PBEsol gives CoPd5 (P-62m) a volume of 14 Å^3/atom.
LDA predicts that Al₂CuAgS₄ (I4̄2m, no. 121) has a volume of 19 Å^3/atom.
r2SCAN+D3(BJ) gives PSeCl (P3m1, no. 156) a volume of 22 Å^3/atom.
PBEsol0+SOC gives ordered CdS₀.₄Se₀.₆ (R3m, no. 160) a volume of 26 Å^3/atom.
HSE06 gives SnGe₄SSe₄ (R3m, no. 160) (under uniaxial strain of -2% in the [0001] direction) a volume of 23 Å^3/atom.
r2SCAN+rVV10 gives delafossite AlAgO₂ (R3̄m, no. 166) (under an applied pressure of 3 GPa) a volume of 11 Å^3/atom. In the lab, AlAgO2 (P63/mmc) at ambient pressure shows a volume of 11.09 Å³/atom (diffraction).
HSE06+D3(BJ) gives ordered Cd₀.₂₅Hg₀.₇₅O (Pm, no. 6) (under biaxial strain of -1% in the (010) plane) a volume of 15 Å^3/atom.
r2SCAN predicts that LaNbO4 (I41/amd) has a volume of 17 Å^3/atom. As measured, LaNbO4 (C2/c) has a volume of 13.95 Å³/atom (diffraction).
PET-MAD-S 1.6 (machine-learned potential) gives ZnW₂O₄ (Fd3̄m, no. 227) (under biaxial strain of -1.5% in the (111) plane) a volume of 11 Å^3/atom.
HSE06 predicts that AlYO₃ (P2₁/m, no. 11) has a volume of 13 Å^3/atom. Measurements on AlYO3 (P63/mmc) find a volume of 12.34 Å³/atom (diffraction).
PBEsol gives CuCo₂Nb (P4/mmm, no. 123) a volume of 12 Å^3/atom.
HSE06 gives Mo₂ZrSiC₄ (P3m1, no. 156) (under biaxial strain of -1% in the (101̄0) plane) a volume of 13 Å^3/atom.
PBEsol predicts that Pt2PdSi (Fmmm) has a volume of 14 Å^3/atom.
PET-MAD-S 1.6 (machine-learned potential) predicts that ZnMgSSe (Pmm2, no. 25) (under an applied pressure of 1 GPa) has a volume of 22 Å^3/atom.
PBEsol gives Zn₃Cd₃S₂Se₄ (P3m1, no. 156) (under uniaxial strain of -1.6% in the [11̄00] direction) a volume of 24 Å^3/atom.
PBEsol predicts that Ge7S2SeTe4 (R3m) has a volume of 23 Å^3/atom.